* HfTiNbN3 (space group No. 107): PET-MAD-S 1.6 (machine-learned potential) volume 11 Å^3/atom
* ordered Zn0.5Cd0.5Se0.5Te0.5 (space group No. 25): r2SCAN volume 28 Å^3/atom
* LiPt7 (space group Fm-3m): PBEsol volume 15 Å^3/atom [observed: volume 14.41 Å³/atom (diffraction)]
* ordered In0.5Al0.5P (space group No. 115): PBEsol volume 23 Å^3/atom
* ZrTaC2 (space group No. 123), 1/1 superlattice: r2SCAN volume 12 Å^3/atom
* TiSiC2 (space group No. 160), +0.75% (0001) biaxial strain: PBEsol volume 12 Å^3/atom
* clausthalite (PbSe), +1.2% [001] uniaxial strain: GFN1-xTB (tight binding) volume 26 Å^3/atom [observed: unstrained PbSe (Fm-3m): volume 28.71 Å³/atom (diffraction)]
* hcp Hf (space group No. 194), +1% (0001) biaxial strain: PBE volume 23 Å^3/atom [observed: unstrained Hf (P63/mmc): volume 22.35 Å³/atom (diffraction)]
* dolomite (CaMgC2O6): PET-OMat-S (machine-learned potential) volume 11 Å^3/atom [observed: volume 10.67 Å³/atom (297 K, diffraction)]
* LaPb3 (space group No. 221): PBEsol volume 29 Å^3/atom [observed: volume 30.16 Å³/atom (diffraction)]
* chalcopyrite AgGaS2 (space group No. 122): PET-OMAD-S (machine-learned potential) volume 21 Å^3/atom [observed: volume 21.30 Å³/atom (diffraction)]
* Mo2RuCu (space group No. 99): PET-OMAD-S (machine-learned potential) volume 14 Å^3/atom